ordered In$_{0.25}$Ga$_{0.75}$Sb$_{0.75}$As$_{0.25}$ (space group Pmm2, No. 25), +1.5% strain along [100], no Poisson relaxation / r²SCAN (remark: without LO-TO splitting) / maximum zone-center phonon frequency (no LO-TO splitting) 232 cm^-1
ordered ScIn$_{0.5}$Ga$_{0.5}$O$_{3}$ (space group P-3m1, No. 164) / GGA-PBEsol / static dielectric constant ε$_{0}$ 26.7
B2 In1 S1 Zr4 (space group P-6m2, No. 187) / GGA-PBEsol / C$_{33}$ 218.4 GPa / C$_{44}$ 76.99 GPa / ν$_{H}$ 0.241 / isotropic aggregate V$_{P}$ 5.972 km s⁻¹ / polycrystalline transverse sound velocity 3.487 km s⁻¹ / Debye temperature Θ$_{D}$ from the average sound velocity 442.7 K
Ag1 C2 N3 (space group Pnma, No. 62), +1% biaxial strain parallel to (001) / PET-OMat-S+D3(BJ) (machine-learned potential) / volume 14.8 A^3/atom; vs expt.: unstrained Ag1 C2 N3 (Pnma): volume = 14.53 Å³/atom (diffraction)
Al1 Ir1 Mg1 Ti1 (space group F-43m, No. 216), using the TiIrZnAl cell parameters / HSE / computed bandgap 1.64 eV
ordered LiIn$_{0.5}$Al$_{0.5}$S$_{2}$ (space group I-4, No. 82) / r²SCAN / enthalpy of formation -1.32 eV atom⁻¹
ordered TaGe$_{0.25}$Sn$_{0.75}$ (space group Cmmm, No. 65) / GGA-PBEsol / enthalpy of formation 0.16 eV atom⁻¹
Ag2 Au1 Sn1 (space group C2/m, No. 12) / r²SCAN / computed bandgap 0.00 eV
Be3MgSeTe3 (space group R3m) / GGA-PBEsol / computed bandgap 1.29 eV
Ca5NbO6 (space group C2/m), +1.2% uniaxial strain along [100] / HSE / ΔE vs. the undeformed cell 1.189 meV/atom / uniaxial stress σ (positive in tension) 2.458 GPa
ordered MgSiPSb$_{0.5}$As$_{0.5}$ (space group P1, No. 1) / rMS-RPBEl / electron band mass 0.31 m_e
Al3 Cu2 Sc2 Zn1 Zr1 (space group Amm2, No. 38) / r²SCAN / volume 16.9 A^3/atom